DFT results

1. AgInS2 (space group P-4m2): MACE-MPA-0+D3(BJ) (machine-learned potential) volume 24.3 Å^3/atom [experimental value: AgInS2 (R-3m): volume = 19.76 Å³/atom (diffraction)]
2. Ba<sub>3</sub>NBi (space group P6<sub>3</sub>/mmc, No. 194): PBE+D4 volume 34.9 Å^3/atom
3. CrB-type nickel monoboride: MACE-MPA-0 (machine-learned potential) volume 7.9 Å^3/atom [experimental value: volume = 8.02 Å³/atom (diffraction)]
4. LaCeCu2Sn2 (space group P-3m1), 1 + 1 superlattice: SevenNet-0 (machine-learned potential) volume 24.0 Å^3/atom
5. WMoSe<sub>4</sub> (space group P-6m2, No. 187): LDA volume 19.4 Å^3/atom
6. Y2Ir2MgAl (space group Pmma), 2 + 2 superlattice: PBEsol volume 18.5 Å^3/atom
7. SnPbSeS (space group P4/mmm, No. 123): PET-OMat-S (machine-learned potential) volume 27.5 Å^3/atom
8. Ta<sub>2</sub>SnSiC<sub>4</sub> (space group P3m1, No. 156), 1/1 superlattice: PET-MAD-S 1.6 (machine-learned potential) volume 13.7 Å^3/atom
9. CaLa (space group P4/mmm, No. 123), 1/1 superlattice: PET-MAD-S 1.6 (machine-learned potential) volume 38.9 Å^3/atom
10. Cd<sub>2</sub>SSe (space group P3m1, No. 156): PBEsol volume 26.5 Å^3/atom
11. HgZnTe<sub>2</sub> (space group P3m1, No. 156): LDA volume 30.5 Å^3/atom
12. HfZrN (space group P-42<sub>1</sub>m, No. 113), 2/2 superlattice: PBEsol volume 15.4 Å^3/atom
13. Mo2SSe2Te (space group Pm): r2SCAN+D3(BJ) volume 21.0 Å^3/atom
14. Mg<sub>2</sub>SeS (space group P4/nmm, No. 129), 4/4 superlattice: PET-OMAD-S (machine-learned potential) volume 18.8 Å^3/atom
15. HfTiTa2N4 (space group P2/m): r²SCAN volume 10.6 Å^3/atom
16. Th2N2BrCl (space group P4mm), 1 + 1 superlattice: r2SCAN+SOC volume 20.6 Å^3/atom
17. zincblende SiGe, 1/1 superlattice: PBEsol volume 21.5 Å^3/atom
18. Yb<sub>2</sub>RbTlS<sub>2</sub>Se<sub>2</sub> (space group R3m, No. 160), 1/1 superlattice: PBEsol volume 26.3 Å^3/atom
19. Al (space group Fm-3m): PET-OMAD-S (machine-learned potential) volume 16.2 Å^3/atom [experimental value: volume = 16.41 Å³/atom (diffraction)]
20. PbZrO<sub>3</sub> (lead zirconate) (space group P4mm, No. 99): SevenNet-l3i5+D3(BJ) (machine-learned potential) volume 14.9 Å^3/atom [experimental value: PbZrO3 (Pbam): volume = 14.27 Å³/atom (100 K, diffraction)]
21. VMoSSeTe<sub>2</sub> (space group P3m1, No. 156), 2/2 superlattice: PBE+D3(BJ) volume 20.9 Å^3/atom
22. LaLuO3 (space group P3m1): MACE-MPA-0 (machine-learned potential) volume 14.7 Å^3/atom
23. GeSiO<sub>4</sub> (space group P2<sub>1</sub>, No. 4): MACE-MPA-0+D3(BJ) (machine-learned potential) volume 14.5 Å^3/atom
24. HfTiSe<sub>2</sub>Te<sub>2</sub> (space group P3m1, No. 156): r2SCAN+D3(BJ) volume 26.2 Å^3/atom